Calculated properties

When Ba3Hf2Se7 (I4/mmm) is calculated with DFT (r2SCAN), the E$_{form}$ is -1.97 eV per atom.
We ran DFT (r2SCAN) on C20 N1 Ta8 Zr12 (R3m) (NSP calculation) and found that its E$_{form}$ is -0.79 eV per atom.
When Rh4 Sn5 (P$\bar{4}$c2) is calculated with r2SCAN+rVV10, the E$_{form}$ is -0.46 eV per atom.
We ran BEEF-vdW on Cu2 Sn1 Zr1 (P6$_3$/mmc) and found that its E$_{form}$ is -0.25 eV per atom.
When Mg1 Pt5 Sc4 (P4/mmm) is calculated with DFT (r2SCAN), the E$_{form}$ is -1.24 eV per atom.
When Al16 Mg1 O64 Si16 Sr7 (P1) (NSP calculation) is calculated with DFT (r2SCAN), the E$_{form}$ is -3.23 eV per atom.
When Ag16 Ge7 O24 Ru1 (P1) is calculated with hybrid DFT (HSE06), the E$_{form}$ is -0.80 eV per atom.
When Cu1 F6 Pb1 (P$\bar{1}$) is calculated with r2SCAN+rVV10, the E$_{form}$ is -2.02 eV per atom.
When BiIn28Ga3O48 (P-1) is calculated with DFT (r2SCAN), the E$_{form}$ is -1.83 eV per atom.
When Fe2Pt3Al (C2/m) is calculated with DFT (r2SCAN), the E$_{form}$ is -0.59 eV per atom.
We ran r2SCAN+rVV10 on YGa (Cmcm) (no spin) and found that its E$_{form}$ is -0.77 eV per atom. When YGa (Cmcm) is measured, the formation enthalpy is -140 kJ/mol (powder, high-temperature direct synthesis calorimetry).
We ran hybrid DFT (HSE06) on zinc-blende BeS and found that its E$_{form}$ is -1.20 eV per atom. When it is measured, the formation enthalpy is -55.8 kcal/mol, or -1.21 eV/atom (298 K).
We ran DFT (r2SCAN) on O6 Ti1 Zr2 (Pbcn) and found that its E$_{form}$ is -3.59 eV per atom.
When As2 Co2 Pr1 (I4/mmm) is calculated with DFT (r2SCAN), the E$_{form}$ is -0.73 eV per atom.
When Hg3 In2 Se6 (C2) is calculated with r2SCAN+rVV10, the E$_{form}$ is -0.45 eV per atom.
When BiSc3S6 (C2/c) is calculated with r2SCAN+rVV10, the E$_{form}$ is -1.74 eV per atom.
When H2 N1 Na3 O3 Sn1 (P$\bar{1}$) is calculated with DFT (r2SCAN), the E$_{form}$ is -1.21 eV per atom.
When trirutile Fe$_2$TeO$_6$ is calculated with r2SCAN+U, the E$_{form}$ is -1.51 eV per atom.
We ran DFT (r2SCAN) on Co6 Fe1 (R$\bar{3}$m) and found that its E$_{form}$ is -0.05 eV per atom.
When NiRh2Zn3 (P-3m1) is calculated with r2SCAN+rVV10, the E$_{form}$ is -0.39 eV per atom.
When α-Nd$_2$S$_3$ is calculated with DFT (r2SCAN), the E$_{form}$ is -2.40 eV per atom. Experimentally, Nd2S3 (Pnma) has a formation enthalpy of -2.333 eV/atom (orthorhombic, 298 K).
When La5 Sn2 Tc1 (Ibam) (NSP calculation) is calculated with r2SCAN+rVV10, the E$_{form}$ is -0.57 eV per atom.
We ran r2SCAN+rVV10 on Al4 Ge2 La1 Ru1 (P4/mmm) and found that its E$_{form}$ is -0.60 eV per atom.
We ran r2SCAN+rVV10 on I2 La2 Te1 (P$\bar{3}$m1) and found that its E$_{form}$ is -1.73 eV per atom.